Simulation summary

DFT (LDA) gives Cu3 Si1 in P6₃/mmc a calculated band gap Eg of 0.00 eV. PBEsol+DMFT predicts that WC-type MoP (+3% (112̄0) biaxial strain) has a calculated band gap Eg of 0.00 eV. Experimentally, unstrained MoP (P-6m2) has a band gap of 0 eV (a metal, no gap). HSEsol predicts that Ag2Sn3 in P-3m1 has a calculated band gap Eg of 0.00 eV. DFT-HSE06 gives Ge1 Ru2 Ti1 in P4/mmm a calculated band gap Eg of 0.00 eV.